rock-salt ScP (Fm-3m), (001) surface, 10.6 Å film | MACE-MPA-0 (machine-learned potential) | surface energy γ: 0.86 J/m2
Ba₄Pb₃S₈Sn (P1) | r²SCAN | ΔE_f: -1.54 eV per atom
Ni₂V, (001) surface slab, t ≈ 8 Å, outermost Ni atoms replaced with Ag | GGA-PBE | calculated band-gap energy: 0.00 eV
S₇SeZn₈ (P3m1) | GGA-PBEsol | calculated largest eigenvalue gap in the neighborhood of the Fermi level: 1.546 eV | calculated HOMO-LUMO gap: 1.546 eV
Ag2InSn, (010) film, about 10 Å thick (on the ordered crystal's own axes) | LDA | vacuum work function: 4.45 eV
Ge₃PbSe₄, freestanding sheet | GGA-PBE | calculated band-gap energy: 1.18 eV
LiCoPO4 (I-4) | WC (remark: doubtful: it includes the strain energy of another functional's geometry) | ΔE_f: -1.84 eV per atom
HfSi₂Ti (P2₁/m), (010) surface, 7.4 Å thin film | GGA-PBEsol | DOS within ~0.2 eV of E_F: 0.582 states/eV per atom
GaInSeTe (R3m) | PBE+D3 (remark: doubtful: it includes the strain energy of another functional's geometry) | ΔE_f: -0.39 eV per atom
Janus SSeSn (P3m1), freestanding sheet, layer count 3 | PBE+D3(BJ) | cleaving energy: 0.36 J/m2
Br₃IMg₂ (P3m1), S atom occupying an I lattice site, x_S = 25% | PBE+D3(BJ) | cell length a: 3.822 Å | c lattice constant: 12.94 Å | average distance from the impurity site to the 3 nearest atoms: 2.487 Å | change in cell volume per atom: -2.864 %
α-quartz germania, (0001) surface, 7.6 Å thin film | GGA-PBE (remark: doubtful: it includes the strain energy of another functional's geometry) | surface energy γ: 0.84 J/m2
GeS₂Se₂Sn, freestanding sheet | rev-vdW-DF2 (remark: doubtful) | ionisation energy: 6.26 eV
Ag₂GeO₃ (silver metagermanate) (Pmmn), (100) surface, 6.1 Å thin film | r²SCAN | ionisation energy: 5.57 eV
In2CS (R3m), (11-20) surface, 3.8 Å film | GGA-PBE | mean NN distance: 2.230 Å | extent of the slab's atomic coordinates along the surface normal: 2.209 Å | shortest nearest-neighbor distance: 2.136 Å
In2Al5 (R-3m), (11-20) surface, 6.2 Å film | optB88-vdW | vacuum work function: 4.01 eV
Al₆AsP₂Sb₃ (Pmm2), Ru atom occupying an Al lattice site (site 5 of 6), sublattice concentration 1/24 | MACE-MPA-0 (machine-learned potential) | substitution energy E_sub: 1.40 eV
N₆Ti₅V (C2/m) | LDA | DOS within ~0.4 eV of E_F: 0.484 states/eV per atom
MgCdZn2O4 (Cm), (010) surface, 5.0 Å film | HSE06@PBE | calculated band-gap energy: 3.12 eV
4H-germanium | GGA-PBEsol | cell length a: 4.008 Å | c lattice constant: 13.13 Å | volumetric mass density: 5.284 g/cm3 | mean NN distance: 2.452 Å | d_min (non-H atoms only): 2.448 Å; vs experiment: a = 3.99, c = 13.107 Å (4-layer polytype, powder X-ray diffraction refinement); Ge (α, Fd-3m): density = 5.32 g/cm³
MoW₃ (Cmmm), (010) surface, 8.9 Å thin film | r²SCAN | vacuum work function: 4.80 eV
AuPt₃ (Pm-3m), (111) surface, 6.9 Å thin film | GGA-PBEsol (remark: doubtful: it includes the strain energy of another functional's geometry) | surface energy γ: 1.76 J/m2
Ag₆MgZn (P4/mmm), Cd atom occupying a Mg lattice site, sublattice concentration 1/4 | GGA-PBEsol | DOS within ~0.4 eV of E_F: 0.280 states/eV per atom
CdPbTi₂ (I4/mmm), neutral native Cd interstitial, periodic cell with 32 atoms | GGA-PBE | DOS within ~0.4 eV of E_F: 0.955 states/eV per atom